Calculated properties

Compound	Space group	Case	Theory	Remark	Result	experiment
Ca₂In	I4/mmm	-	BEEF-vdW	doubtful	density of states within about 0.2 eV of the Fermi level 0.696 states/eV per atom; energy relative to the P-62m structure 31.07 meV/atom	-
Al3N2As	I-4m2	-	HSE06	-	volume 14 Å³/atom	-
CrPdP	P-62m	spins up-up-down	r2SCAN	-	net magnetic moment 0.3 μB/atom	-
Ge₃PbSi₄Y₆	P1	(001)-plane biaxial strain: -4.5%	r2SCAN	-	volume 21 Å³/atom	-
CrCu4	I4/m	-	LDA	doubtful: it includes the strain energy of another functional's geometry	formation energy 0.3 eV/atom	-
MnFe2PdNi2	P4mm	-	HSE06	doubtful: it relaxed to a cell whose proportions differ from the given one's by over 8%	density of states within about 0.2 eV of the Fermi level 0.160 states/eV per atom; spin polarisation near the Fermi level 45.74 %; largest spin moment on one atom 4.333 μB	-
IrRhSr₂Zn₄	Amm2	applied [001]–[100] shear of +2.25%	MS0	-	computed band gap 0.0 eV	-
PbRhSc	Pnma	-	PBEsol	-	computed band gap 0.0 eV	-
Mn₂W₅	C2/m	-	mBEEF	-	density of states within about 0.2 eV of the Fermi level 0.734 states/eV per atom; spin polarisation near the Fermi level 35.33 %; largest spin moment on one atom 2.741 μB	-
wolframite-type GaTaO4	P2/c	+3% biaxial strain in the (001) plane, other dimensions held	r2SCAN	-	computed band gap 3.9 eV	unstrained GaTaO4 (P2/c): band gap = 4.61 eV (powder, diffuse reflectance)
NiSi₂ZnZr	I4̄m2	-	HSE06	-	density of states within about 0.2 eV of the Fermi level 0.204 states/eV per atom; shear modulus (Hill average) 73.90 GPa; Young's modulus (Hill average) 191.1 GPa; elastic constant C11 234.1 GPa; elastic constant C12 109.1 GPa; elastic constant C13 110.7 GPa	-
AgCu₄Ru₃	Cm	-	HSE06	-	computed band gap 0.0 eV	-
Hf2CS MAX phase	P63/mmc	-3% biaxial strain in the (0001) plane	LDA	-	volume 14 Å³/atom	-
C₂N₂S₃	Pnma	-	SevenNet-l3i5+D3(BJ) (machine-learned potential)	doubtful: it relaxed to a cell whose proportions differ from the given one's by over 8%	volume 18 Å³/atom	volume = 20.20 Å³/atom (diffraction)
ordered GaP₀.₂₅As₀.₂₅Sb₀.₅	Amm2	-	HSE06	-	formation energy -0.3 eV/atom	-
HfMg₃Pd₆Ti₂	Cmmm	-	PBEsol	-	formation energy -0.6 eV/atom	-